Na2Y2NpSe6 [C2/m] by r²SCAN+rVV10 shifted to the HSE06 gap -> n∞ 2.36, electronic part of the relative permittivity (εel) 5.56, n(589 nm) 2.53, long-wavelength refractive-index anisotropy 0.194, birefringence (λ = 589 nm) 0.269, absorption threshold for vertical transitions at α = 1 μm⁻¹ 2.62 eV
Cu3InTiTe4 [P2_1/m] by r²SCAN+rVV10 shifted to the HSE06 gap -> n∞ 3.44, electronic part of the relative permittivity (εel) 11.8, n(589 nm) 4.77, long-wavelength refractive-index anisotropy 0.275, birefringence (λ = 589 nm) 1.005, absorption threshold for vertical transitions at α = 1 μm⁻¹ 1.54 eV
Sc(IO3)3 [R-3] by r²SCAN+rVV10 shifted to the HSE06 gap -> n∞ 2.03, electronic part of the relative permittivity (εel) 4.10, n(589 nm) 2.08, long-wavelength refractive-index anisotropy 0.081, birefringence (λ = 589 nm) 0.090, Abbe number Vd 28 [measured: Sc(IO3)3 (P63): size of the birefringence = 0.219 (at 546 nm)]
RbIn2TiBr6 [P-1] by r²SCAN+U+rVV10 shifted to the HSE06 gap -> n∞ 2.00, electronic part of the relative permittivity (εel) 3.99, n(589 nm) 2.10, long-wavelength refractive-index anisotropy 0.061, birefringence (λ = 589 nm) 0.084, absorption threshold for vertical transitions at α = 1 μm⁻¹ 2.49 eV
ordered Cs1.5K0.5AuAs [Pm] by r²SCAN+rVV10 shifted to the HSE06 gap -> n∞ 2.64, electronic part of the relative permittivity (εel) 6.99, n(589 nm) 3.32, long-wavelength refractive-index anisotropy 0.460, birefringence (λ = 589 nm) 1.049, absorption threshold for vertical transitions at α = 1 μm⁻¹ 1.59 eV
NaBiH2F8 [P-1] by r²SCAN+rVV10 shifted to the HSE06 gap -> n∞ 1.48, electronic part of the relative permittivity (εel) 2.20, n(589 nm) 1.50, long-wavelength refractive-index anisotropy 0.052, birefringence (λ = 589 nm) 0.054, Abbe number Vd 41
C20H32CoN6O12 [P-1] by r²SCAN+rVV10 shifted to the HSE06 gap -> n∞ 1.74, electronic part of the relative permittivity (εel) 3.03, n(589 nm) 1.81, long-wavelength refractive-index anisotropy 0.447, birefringence (λ = 589 nm) 0.554, Abbe number Vd 9.2
Pb2EuI6 [R-3m] by r²SCAN+rVV10 shifted to the HSE06 gap -> n∞ 2.15, electronic part of the relative permittivity (εel) 4.60, n(589 nm) 2.24, long-wavelength refractive-index anisotropy 0.050, birefringence (λ = 589 nm) 0.069, absorption threshold for vertical transitions at α = 1 μm⁻¹ 2.79 eV
Sr9Cu2Zn4O14 [C2/m] by r²SCAN shifted to the HSE06 gap -> n∞ 1.89, electronic part of the relative permittivity (εel) 3.59, n(589 nm) 1.94, long-wavelength refractive-index anisotropy 0.036, birefringence (λ = 589 nm) 0.044, Abbe number Vd 27
Na3ScRh2O6 [C2/m] by r²SCAN shifted to the HSE06 gap -> n∞ 2.13, electronic part of the relative permittivity (εel) 4.53, n(589 nm) 2.20, long-wavelength refractive-index anisotropy 0.217, birefringence (λ = 589 nm) 0.251, Abbe number Vd 20
RbBrCl [I4/mmm] by r²SCAN+rVV10 shifted to the HSE06 gap -> n∞ 1.93, electronic part of the relative permittivity (εel) 3.71, n(589 nm) 2.10, long-wavelength refractive-index anisotropy 0.930, birefringence (λ = 589 nm) 1.290, absorption threshold for vertical transitions at α = 1 μm⁻¹ 3.32 eV
TaCu3Po2Se2 [Cmm2] by r²SCAN+rVV10 shifted to the HSE06 gap -> n∞ 3.01, electronic part of the relative permittivity (εel) 9.03, n(589 nm) 3.63, long-wavelength refractive-index anisotropy 0.202, birefringence (λ = 589 nm) 0.332, absorption threshold for vertical transitions at α = 1 μm⁻¹ 2.15 eV
ThHfFe2H6 [R-3m] by r²SCAN shifted to the HSE06 gap -> n∞ 3.84, electronic part of the relative permittivity (εel) 14.7, n(589 nm) 4.79, long-wavelength refractive-index anisotropy 0.183, birefringence (λ = 589 nm) 0.058, absorption threshold for vertical transitions at α = 1 μm⁻¹ 1.42 eV
hieratite (K2SiF6) by r²SCAN shifted to the HSE06 gap -> n∞ 1.37, electronic part of the relative permittivity (εel) 1.88, n(589 nm) 1.37, Abbe number Vd 140, absorption threshold for vertical transitions at α = 1 μm⁻¹ 10.60 eV, calculated optical absorption onset relative to Eg 0.68 eV [measured: refractive index = 1.3391 (I1_1 type, at 589 nm)]
Cr2UO6 [P-31m] by r²SCAN+U shifted to the HSE06 gap -> n∞ 2.42, electronic part of the relative permittivity (εel) 5.87, n(589 nm) 2.57, long-wavelength refractive-index anisotropy 0.045, birefringence (λ = 589 nm) 0.072, Abbe number Vd 11
KTlPu2Cl8 [P2/m] by r²SCAN+rVV10 shifted to the HSE06 gap -> n∞ 1.81, electronic part of the relative permittivity (εel) 3.29, n(589 nm) 1.85, long-wavelength refractive-index anisotropy 0.015, birefringence (λ = 589 nm) 0.018, Abbe number Vd 35
Na2GaMoF8 [Cmmm] by r²SCAN+U shifted to the HSE06 gap -> n∞ 1.48, electronic part of the relative permittivity (εel) 2.18, n(589 nm) 1.49, long-wavelength refractive-index anisotropy 0.043, birefringence (λ = 589 nm) 0.045, Abbe number Vd 66
Rb2TlYCl6 [P2_1/c] by r²SCAN+rVV10 shifted to the HSE06 gap -> n∞ 1.72, electronic part of the relative permittivity (εel) 2.97, n(589 nm) 1.76, long-wavelength refractive-index anisotropy 0.012, birefringence (λ = 589 nm) 0.013, Abbe number Vd 32
K3CeF7 [Cm] by r²SCAN shifted to the HSE06 gap -> n∞ 1.45, electronic part of the relative permittivity (εel) 2.12, n(589 nm) 1.47, long-wavelength refractive-index anisotropy 0.011, birefringence (λ = 589 nm) 0.012, Abbe number Vd 41
PbSeBr6 [R-3] by r²SCAN+rVV10 shifted to the HSE06 gap -> n∞ 2.74, electronic part of the relative permittivity (εel) 7.52, n(589 nm) 3.41, long-wavelength refractive-index anisotropy 0.029, birefringence (λ = 589 nm) 0.116, absorption threshold for vertical transitions at α = 1 μm⁻¹ 1.96 eV
Ba3Sb4O [P2_1/c] by r²SCAN+rVV10 shifted to the HSE06 gap -> n∞ 3.47, electronic part of the relative permittivity (εel) 12.0, n(589 nm) 3.64, long-wavelength refractive-index anisotropy 0.245, birefringence (λ = 589 nm) 0.417, absorption threshold for vertical transitions at α = 1 μm⁻¹ 0.83 eV
BaAgPS4 [I-4] by r²SCAN+rVV10 shifted to the HSE06 gap -> n∞ 2.17, electronic part of the relative permittivity (εel) 4.70, n(589 nm) 2.27, long-wavelength refractive-index anisotropy 0.189, birefringence (λ = 589 nm) 0.213, Abbe number Vd 16
C22H24N4O4Zn [P-1] by r²SCAN+rVV10 shifted to the HSE06 gap -> n∞ 1.78, electronic part of the relative permittivity (εel) 3.18, n(589 nm) 1.88, long-wavelength refractive-index anisotropy 0.346, birefringence (λ = 589 nm) 0.444, absorption threshold for vertical transitions at α = 1 μm⁻¹ 2.45 eV
C15H8FNO2 [P-1] by r²SCAN+rVV10 shifted to the HSE06 gap -> n∞ 1.94, electronic part of the relative permittivity (εel) 3.77, n(589 nm) 2.06, long-wavelength refractive-index anisotropy 0.761, birefringence (λ = 589 nm) 0.954, Abbe number Vd 9.1
Ag2V2O7 [C2/m] by r²SCAN shifted to the HSE06 gap -> n∞ 2.94, electronic part of the relative permittivity (εel) 8.64, n(589 nm) 2.04, long-wavelength refractive-index anisotropy 0.350, birefringence (λ = 589 nm) 0.903, absorption threshold for vertical transitions at α = 1 μm⁻¹ 1.55 eV
LiBaInO3 [P2_1/m] by r²SCAN shifted to the HSE06 gap -> n∞ 1.92, electronic part of the relative permittivity (εel) 3.67, n(589 nm) 1.96, long-wavelength refractive-index anisotropy 0.035, birefringence (λ = 589 nm) 0.037, Abbe number Vd 33
KNiCl3 [P6_3/mmc] by r²SCAN+U shifted to the HSE06 gap -> n∞ 1.74, electronic part of the relative permittivity (εel) 3.02, n(589 nm) 1.77, long-wavelength refractive-index anisotropy 0.033, birefringence (λ = 589 nm) 0.037, Abbe number Vd 35
Sr2UVO6 [P2_1/c] by r²SCAN+U shifted to the HSE06 gap -> n∞ 2.05, electronic part of the relative permittivity (εel) 4.21, n(589 nm) 2.11, long-wavelength refractive-index anisotropy 0.019, birefringence (λ = 589 nm) 0.018, Abbe number Vd 25
MnZrSe3 [P21/m] by r²SCAN+rVV10 shifted to the HSE06 gap -> n∞ 3.40, electronic part of the relative permittivity (εel) 11.5, n(589 nm) 4.14, long-wavelength refractive-index anisotropy 0.370, birefringence (λ = 589 nm) 1.419, absorption threshold for vertical transitions at α = 1 μm⁻¹ 0.95 eV
CaGeO3 garnet by r²SCAN shifted to the HSE06 gap -> n∞ 1.80, electronic part of the relative permittivity (εel) 3.25, n(589 nm) 1.83, long-wavelength refractive-index anisotropy 0.000, birefringence (λ = 589 nm) 0.001, Abbe number Vd 48
Na2AgNbS4 [I-42m] by r²SCAN shifted to the HSE06 gap -> n∞ 2.51, electronic part of the relative permittivity (εel) 6.28, n(589 nm) 2.79, long-wavelength refractive-index anisotropy 0.141, birefringence (λ = 589 nm) 0.089, absorption threshold for vertical transitions at α = 1 μm⁻¹ 2.44 eV
C14H11N3O2 [P-1] by r²SCAN+rVV10 shifted to the HSE06 gap -> n∞ 1.81, electronic part of the relative permittivity (εel) 3.28, n(589 nm) 1.87, long-wavelength refractive-index anisotropy 0.335, birefringence (λ = 589 nm) 0.374, Abbe number Vd 16